Calculated properties

optB88-vdW run on zincblende HgTe finished: bulk elastic modulus = 36 GPa [lab value: bulk modulus 42.3 GPa]
BEEF-vdW run on stannite Cu2ZnGeSe4 [I-42m] finished: cell volume per atom = 23.2 Å3/atom [lab value: volume 21.73 Å³/atom (diffraction)]
HSE06+D3 run on Sr [Fm-3m] finished: C33 = 14.9 GPa, C44 = 10.7 GPa, C66 = 10.7 GPa [lab value: C44 9.9 GPa (from measured phonon spectra)]
r²SCANh run on In2 Li2 S6 Si1 [Cc] finished: cell volume per atom = 22.3 Å3/atom [lab value: volume 21.87 Å³/atom (296 K, diffraction)]
r²SCAN+D3 run on β-NaFeO2 finished: local spin moment on Fe = 3.52 Bohr magnetons [lab value: ordered moment 4.2 μB (β, for Fe, 290 K)]
MS2 run on Fe1 Pb4 S14 Sb6 [P21/c] finished: formation energy from the elements = -0.38 eV/atom
BEEF-vdW run on rocksalt YS finished: aggregate shear modulus = 42.3 GPa, Young's modulus (isotropic average) = 110 GPa, polycrystalline Poisson's ratio ν = 0.302, C11 = 227 GPa, C12 = 25.7 GPa, C13 = 25.7 GPa [lab value: shear modulus 48.88 GPa (NaCl type, polycrystal), Young's modulus 125.5 GPa (single crystal, isotropic average of ultrasonic single-crystal elastic constants), Poisson's ratio 0.284 (NaCl type, polycrystal), C11 250 GPa, C12 20 GPa]
vdW-DF3-opt2 run on Al2 Mn3 O12 Si3 [Ia-3d] finished: local spin moment on Mn = 4.24 Bohr magnetons
r²SCAN0 run on Cl1 O3 Pb1 V1 [Pnma], structure relaxed with r2SCAN+rVV10 finished: theoretical minimum vertical gap between the valence and conduction bands = 4.25 eV [lab value: band gap 2.25 eV (powder, diffuse reflectance)]
SCAN run on MgAgAs-type ErPdSb finished: aggregate shear modulus = 55.6 GPa, Young's modulus (isotropic average) = 142 GPa, polycrystalline Poisson's ratio ν = 0.278, C11 = 175 GPa, C12 = 72.8 GPa, C13 = 72.8 GPa [lab value: Young's modulus 123 GPa (half-Heusler, polycrystal, spark plasma sintered, PEM)]
BEEF-vdW run on alpha-As2Te3 [C2/m] finished: C33 = 27.2 GPa, C44 = 23.6 GPa, C66 = 5.8 GPa
HSE06+D3 run on cubic NaClO3 finished: aggregate shear modulus = 16.6 GPa, Young's modulus (isotropic average) = 42.5 GPa, polycrystalline Poisson's ratio ν = 0.277, C11 = 61.1 GPa, C12 = 17.1 GPa, C13 = 17.1 GPa [lab value: shear modulus 13.56 GPa (cubic, 298 K, Hill average of single-crystal constants, resonance), Poisson's ratio 0.271 (cubic, 298 K, Hill average of single-crystal constants, ultrasonic pulse), C11 49.6 GPa (cubic), C12 14.1 GPa (single crystal, 293 K, ultrasonic)]
LAK run on chalcopyrite CdGeAs2 [I-42d] finished: cell volume per atom = 26.8 Å3/atom
optB86b-vdW run on Er1 O4 V1 [I41/amd] finished: unit-cell parameter a = 7.079 Å, unit-cell edge length c = 6.245 Å [lab value: a = 7.103, c = 6.305 Å (zircon)]
PBE0 run on spinel HgCr2Se4 finished: local spin moment on Cr = 3.03 Bohr magnetons [lab value: ordered moment 3 μB (for Cr, 2 K, saturation magnetization per Cr ion)]
rVV10 run on MnP-type RhGe finished: cell volume per atom = 16.0 Å3/atom [lab value: volume 15.01 Å³/atom (diffraction)]
rev-vdW-DF2 run on ErPdBi [F-43m] finished: unit-cell parameter a = 6.639 Å [lab value: a = 6.595 Å (300 K, powder X-ray diffraction)]
PBE run on PbCl2-type BaBr2 finished: theoretical minimum vertical gap between the valence and conduction bands = 4.42 eV
vdW-DF-cx run on rock-salt ZrC [Fm-3m] finished: bulk elastic modulus = 234 GPa [lab value: bulk modulus 214.2 GPa (NaCl type (B1), 298 K, porous sample, density 6.118 g/cm3)]
r²SCAN0 run on Br2 Fe1 [P-3m1] finished: local spin moment on Fe = 3.69 Bohr magnetons [lab value: ordered moment 4.4 μB (hexagonal, for Fe, neutron diffraction)]
HSE06 run on baghdadite (Ca3ZrSi2O9) finished: unit-cell parameter a = 7.377 Å, b = 10.204 Å, unit-cell edge length c = 10.437 Å, crystallographic angle β = 91.17 degrees
BEEF-vdW run on elpasolite Cs2AgBiBr6 finished: unit-cell parameter a = 11.635 Å [lab value: a = 11.25 Å (cubic double perovskite, powder X-ray diffraction)]
r²SCAN-L run on Be1 Te1 [F-43m] finished: cell volume per atom = 22.6 Å3/atom
r²SCAN+D3 run on Ni2VGa [Fm-3m] finished: cell volume per atom = 11.6 Å3/atom [lab value: volume 12.23 Å³/atom (diffraction)]